Computed values

| crystal | space group | case | method | theoretical lowest direct band-gap energy E_dir [eV] | measured |
|---|---|---|---|---|---|
| indium(I) chloride | No. 225 | - | TASK | 2.780 | - |
| MgO | Fm-3m | - | DFT (PBEsol) | 4.650 | band gap 7.8 eV |
| delafossite copper gallium oxide | - | - | HSEsol | 3.752 | CuGaO2 (Pna21): band gap 1.47 eV (powder, diffuse reflectance absorption edge) |
| sphalerite (zinc sulfide) | - | (001) biaxial strain, ε_∥ = +2.4%, ε_⊥ = 0 | DFT (PBE) | 1.766 | unstrained ZnS (zincblende, F-43m): band gap 3.7 eV (300 K) |
| TiSi₃C₄ | No. 115 | +1% (001) biaxial strain | DFT (r2SCAN) | 1.695 | - |
| anatase titanium dioxide | No. 141 | - | hybrid DFT (HSE06) | 3.910 | smallest direct gap 3.5 eV (anatase) |
| hexagonal InGaO3 | P63/mmc | at 6 GPa | GLLB-SC | 4.083 | InGaO3 (β-Ga2O3 type, C2/m) at ambient pressure: band gap 3.3 eV (approximate) |
| zinc-blende aluminum phosphide | - | at a pressure of 1.5 GPa | GW (G0W0@PBE) | 4.354 | AlP (zincblende, F-43m) at ambient pressure: smallest direct gap 3.63 eV (at zone centre, extrapolated to 0 K) |
| GaAlSb₂ | No. 122 | - | DFT (LDA) | 0.575 | - |
| CdS | P63mc | - | hybrid DFT (HSE06) | 2.241 | CdS (sphalerite, F-43m): band gap 2.4 eV |
| HfSnSe4 | I-4 | - | HSE06@PBE | 2.004 | - |
| c-boron phosphide | - | under uniaxial strain of -1% in the [111] direction | TPSS | 3.588 | BP (F-43m): smallest direct gap 4.25 eV (film, photo- and electroreflectance) |